Simulation summary

Task: estimate the revPBE result for HgCr2S4 [Fd-3m].
Answer: volume 20 Å³/atom

Q: What does DFT (PBEsol) give for monoclinic K2CuIn3Se6 (potassium copper indium selenide) [C2/c, no. 15]?
A: The volume is 29 Å³/atom.
Experiment gives K2CuIn3Se6 (C2/c) a volume of 28.88 Å³/atom (293 K, diffraction).

Task: estimate the PET-OMat (a learned potential that was trained on PBE), at its own relaxed structure and not DFT's result for A15 V3Ge.
Answer: volume 14 Å³/atom
As measured, V3Ge (Pm-3n) has a volume of 13.69 Å³/atom (diffraction).

Q: What does DFT (PBEsol) give for antifluorite Be2B [Fm-3m]?
A: The volume is 8 Å³/atom.
Measurements on it find a volume of 8.49 Å³/atom (diffraction).

Task: estimate the LAK result for pyrite-type MnSe2 [Pa-3].
Answer: volume 23 Å³/atom
Experiment gives MnSe2 (Pa-3) a volume of 22.02 Å³/atom (diffraction).

Q: What does r2SCANh give for orthorhombic lithium thioindate [Pna21, no. 33]?
A: The volume is 23 Å³/atom.
In the lab, it shows a volume of 22.43 Å³/atom (diffraction).

Q: What does DFT (r2SCAN) give for triclinic YbNaP2S6 [P-1, no. 2]?
A: The volume is 23 Å³/atom.

Q: What does DFT (r2SCAN) give for corundum-type vanadium(III) oxide [R-3c, no. 167]?
A: The volume is 10 Å³/atom.
Measurements on V2O3 (R-3c) find a volume of 9.86 Å³/atom (diffraction).

Q: What does r2SCAN+D3 give for rocksalt ytterbium monoselenide?
A: The volume is 24 Å³/atom.
Experiment gives it a volume of 22.67 Å³/atom (diffraction).

Q: What does MS2 give for chalcopyrite AgAlS2 [I-42d]?
A: The volume is 21 Å³/atom.
In experiments on it, the volume is 20.80 Å³/atom (diffraction).

Task: estimate the vdW-DF2 result for orthorhombic Cs2HgSe2 (cesium mercury selenide) [Pbam, no. 55].
Answer: volume 45 Å³/atom
Experiment gives it a volume of 39.83 Å³/atom (100 K, diffraction).

Q: What does optB86b-vdW give for hexagonal potassium tetrasilicate [P63/m, no. 176]?
A: The volume is 12 Å³/atom.
In the lab, it shows a volume of 12.00 Å³/atom (diffraction).

Q: What does HSE06+D3 give for rocksalt lithium iodide?
A: The volume is 25 Å³/atom.
Experiment gives it a volume of 27.00 Å³/atom (diffraction).

Q: What does r2SCAN+rVV10 give for Co2B [I4/mcm]?
A: The volume is 9 Å³/atom.
Experiment gives it a volume of 8.85 Å³/atom (diffraction).

Q: What does r2SCAN+rVV10 give for B2 RhGa [Pm-3m]?
A: The volume is 13 Å³/atom.
In experiments on it, the volume is 13.55 Å³/atom (diffraction).

Task: estimate the optB88-vdW result for orthorhombic LFP [Pnma, no. 62].
Answer: volume 10 Å³/atom
Experiment gives it a volume of 10.39 Å³/atom (293 K, diffraction).

Q: What does DFT (r2SCAN) give for orthorhombic terbium manganite?
A: The volume is 11 Å³/atom.
Experiment gives it a volume of 11.43 Å³/atom (diffraction).

Task: estimate the hybrid DFT (HSE06) result for C40 vanadium disilicide.
Answer: volume 12 Å³/atom
In experiments on it, the volume is 12.82 Å³/atom (diffraction).

Task: estimate the DFT (PBEsol) result for monoclinic NaSb (sodium antimonide) [P21/c, no. 14].
Answer: volume 29 Å³/atom
Measurements on NaSb (P21/c) find a volume of 29.80 Å³/atom (diffraction).

Q: What does r2SCANh give for cubic HoIr intermetallic [Pm-3m, no. 221]?
A: The volume is 19 Å³/atom.
Experiment gives it a volume of 19.36 Å³/atom (diffraction).

Q: What does r2SCANh give for monoclinic silver orthovanadate?
A: The volume is 15 Å³/atom.
When it is measured, the volume is 14.55 Å³/atom (153 K, diffraction).

Task: estimate the r2SCAN+D4 result for cyclohexasulfur (sulfur).
Answer: volume 24 Å³/atom
In experiments on it, the volume is 24.10 Å³/atom (diffraction).

Task: estimate the rVV10 result for Fe2CoGa [F-43m].
Answer: volume 12 Å³/atom
In the lab, Fe2CoGa (Fm-3m) shows a volume of 11.99 Å³/atom (diffraction).

Task: estimate the rev-vdW-DF2 result for triclinic Ba2B10O17 [P-1, no. 2].
Answer: volume 11 Å³/atom
Measurements on Ba2B10O17 (P-1) find a volume of 10.64 Å³/atom (296 K, diffraction).

Q: What does BLYP give for MnGeAs2 [I-42d]?
A: The volume is 25 Å³/atom.

Task: estimate the BLYP result for siderite (iron carbonate).
Answer: volume 10 Å³/atom
Experiment gives it a volume of 9.76 Å³/atom (diffraction).

Task: estimate the PBE+U result for MnGeO3 [Pbca].
Answer: volume 13 Å³/atom
Measurements on MnGeO3 (Pbca) find a volume of 12.20 Å³/atom (diffraction).

Task: estimate the BLYP result for CsCl-type AgMg.
Answer: volume 19 Å³/atom
Measurements on it find a volume of 17.64 Å³/atom (diffraction).

Q: What does MS2 give for orthorhombic GaSm4SbS9 [Aea2, no. 41]?
A: The volume is 23 Å³/atom.
Experimentally, it has a volume of 22.52 Å³/atom (293 K, diffraction).

Q: What does r2SCANh give for LaB6 [Pm-3m]?
A: The volume is 10 Å³/atom.
Measurements on it find a volume of 10.26 Å³/atom (diffraction).

Q: What does r2SCAN-L give for titanium nitride?
A: The volume is 10 Å³/atom.
In experiments on it, the volume is 9.51 Å³/atom (diffraction).

Task: estimate the AM05 result for cubic spinel zinc gallate.
Answer: volume 10 Å³/atom